With r²SCAN shifted to the HSE06 gap, we obtain for Ba2CmTaO6 (R-3) an ordinary refractive index at 589 nm of 2.09 and a refractive index at 589 nm for light polarized along c of 2.07.
With r²SCAN shifted to the HSE06 gap, we obtain for Ba1 O6 Se2 Sr1 (R-3) an ordinary refractive index at 589 nm of 1.85 and a refractive index at 589 nm for light polarized along c of 1.70.
Calculations on Fe2 O18 Se6 Zn3 (P21/c) with r²SCAN+U shifted to the HSE06 gap yield a principal refractive index at 589 nm (axis inclined 40° to c) of 1.92, a RI at 589 nm (along b) of 1.98 and a 589 nm refractive index along an indicatrix axis inclined at 33° to a of 2.04.
With r²SCAN shifted to the HSE06 gap, we obtain for As2 Cl1 O10 Tb5 (C2/m) a principal refractive index at 589 nm (axis inclined 5° to c) of 1.99, a RI at 589 nm (along b) of 2.06 and a n(589 nm) nearly ⊥ bc of 2.07.
With r²SCAN shifted to the HSE06 gap, we obtain for β-PrZnPO (R-3m) an ordinary refractive index at 589 nm of 3.05 and a refractive index at 589 nm for light polarized along c of 2.99.
Calculations on CuBF4 (P21/c) with r²SCAN shifted to the HSE06 gap yield a n(589 nm) nearly ⊥ bc of 1.46, a RI at 589 nm (along b) of 1.47 and a principal refractive index at 589 nm (axis inclined 7° to c) of 1.64.
Calculations on magnesium molybdate (Cmcm) with r²SCAN shifted to the HSE06 gap yield a refractive index n along [100] at λ = 589 nm of 1.96, a RI at 589 nm (along b) of 2.00 and a refractive index at 589 nm for light polarized along c of 2.01. When MgMoO4 (C2/m) is measured, the refractive index is 1.83 (powder, at 589 nm, middle principal value, grain immersion in white light) and the refractive index is 1.82 (powder, at 589 nm, least principal value, grain immersion in white light).
Calculations on K2NaTlBr4 (P2/m) with r²SCAN+rVV10 shifted to the HSE06 gap yield a 589 nm refractive index along an indicatrix axis inclined at 8° to a of 1.82, a RI at 589 nm (along b) of 1.82 and a principal refractive index at 589 nm (axis nearly normal to the ab plane) of 1.84.
With r²SCAN shifted to the HSE06 gap, we obtain for Na1 Pu1 S2 (R-3m) an ordinary refractive index at 589 nm of 2.71 and a refractive index at 589 nm for light polarized along c of 2.21.
Calculations on C2 Cs1 Mn1 O6 (P-1) with r²SCAN+U shifted to the HSE06 gap yield a principal refractive index at 589 nm (axis inclined 43° to c) of 1.59, a principal refractive index at 589 nm (axis inclined 48° to c) of 1.86 and a 589 nm refractive index along an indicatrix axis inclined at 21° to a of 1.99.
Calculations on Mo1 O7 P2 (P21) with r²SCAN+U shifted to the HSE06 gap yield a principal refractive index at 589 nm (axis inclined 7° to c) of 1.85, a RI at 589 nm (along b) of 1.97 and a n(589 nm) nearly ⊥ bc of 2.24.
Calculations on Ba5InSe6 (C2/m) with r²SCAN+rVV10 shifted to the HSE06 gap yield a 589 nm refractive index along an indicatrix axis inclined at 24° to a of 2.45, a RI at 589 nm (along b) of 2.62 and a principal refractive index at 589 nm (axis inclined 44° to c) of 2.63.
With r²SCAN shifted to the HSE06 gap, we obtain for B1 Ca1 Lu1 O4 (Pnma) a refractive index n along [100] at λ = 589 nm of 1.78, a RI at 589 nm (along b) of 1.76 and a refractive index at 589 nm for light polarized along c of 1.79.
Calculations on scheelite-type SrMoO4 (I41/a) with r²SCAN shifted to the HSE06 gap yield an ordinary refractive index at 589 nm of 2.04 and a refractive index at 589 nm for light polarized along c of 1.99. Experiment gives it a refractive index of 1.9064 (at 600 nm, in the basal plane, minimum deviation in a prism) and a refractive index of 1.869 (along c, n_infinity, electronic long-wavelength limit).
With r²SCAN shifted to the HSE06 gap, we obtain for SrCaZr8(PO4)12 (P-1) a refractive index at 589 nm for light polarized along c of 1.67, a refractive index n along [100] at λ = 589 nm of 1.67 and a RI at 589 nm (⊥ ac plane) of 1.68.
Calculations on Fe3 Ni2 O24 P6 Sb1 (R3) with r²SCAN+U shifted to the HSE06 gap yield an ordinary refractive index at 589 nm of 1.78 and a refractive index at 589 nm for light polarized along c of 1.79.